First-principles data

According to GGA-PBEsol, ordered PtGe0.5Si0.5 (#11) (-1.5% equibiaxial strain in (010)) has a volume per atom of 15.4 Å³/atom.
According to r²SCAN, pyrochlore In2Ge2O7 (+2.4% equibiaxial strain in (001)) has a volume per atom of 10.9 Å³/atom. As measured, unstrained In2Ge2O7 (C2/m) has a volume of 12.73 Å³/atom (300 K, diffraction).
According to MACE-MPA-0 (machine-learned potential), BaSrHf2O6 (Amm2) has a volume per atom of 14.5 Å³/atom.
According to GFN1-xTB (tight binding), 4H-Cu (#194) has a volume per atom of 14.0 Å³/atom. In the lab, Cu (Fm-3m) shows a volume of 11.81 Å³/atom (diffraction).